Pb substituting for Y (site 1 of 2) in La3YO6 (R-3) (1 in 4) was studied in r²SCAN, where its lattice constant a equals 10.19 Å, its lattice constant c equals 11.76 Å, its mean distance from the doped site to its 6 nearest neighbours equals 2.350 Å and its change in volume per atom equals 0.710 %.

Within HSE, monoclinic lanthanum oxyorthosilicate is found to have a lattice constant a of 9.284 Å, a lattice constant b of 7.685 Å, a lattice constant c of 6.977 Å and a β of the conventional cell of 109.2 °. Experiment gives it a = 9.332, b = 7.509, c = 7.033 Å (monoclinic X1, 298 K, P21/c setting, powder XRD, on the paper's own axes).

Sn2PtS5Se (Cm) was studied in r²SCAN+D3(BJ), where its lattice constant a equals 18.86 Å, its lattice constant b equals 3.659 Å, its lattice constant c equals 5.794 Å, its density equals 5.582 g/cm³, its mean distance to the nearest neighbour equals 2.470 Å and its β of the conventional cell equals 90.60 °.

intermetallic TaPd6Zn (P4/mmm) was studied in r²SCAN, where its lattice constant a equals 3.923 Å and its lattice constant c equals 7.734 Å.

intermetallic MgIn6Sn2 (P-3m1) was studied in GGA-PBEsol, where its lattice constant a equals 5.172 Å, its lattice constant c equals 9.883 Å, its density equals 6.895 g/cm³, its mean distance to the nearest neighbour equals 3.138 Å and its shortest distance between two atoms equals 3.078 Å.

titanium palladium nickel silicide (Ti2PdNiSi4) (Pm) was studied in r²SCAN, where its lattice constant a equals 5.020 Å, its lattice constant b equals 3.829 Å and its lattice constant c equals 5.673 Å.

Pb at the In position (PbIn) (site 2 of 3) in In3Al4As5Sb2 (Cm) (1 out of 9) was studied in r²SCAN, where its lattice constant a equals 7.377 Å, its lattice constant b equals 4.257 Å, its lattice constant c equals 24.54 Å, its mean distance from the doped site to its 4 nearest neighbours equals 2.784 Å and its change in volume per atom equals 1.168 %.

Within r²SCAN, yttrium indium nitride (YIn3N4) (Pm-3m) is found to have a lattice constant a of 4.732 Å.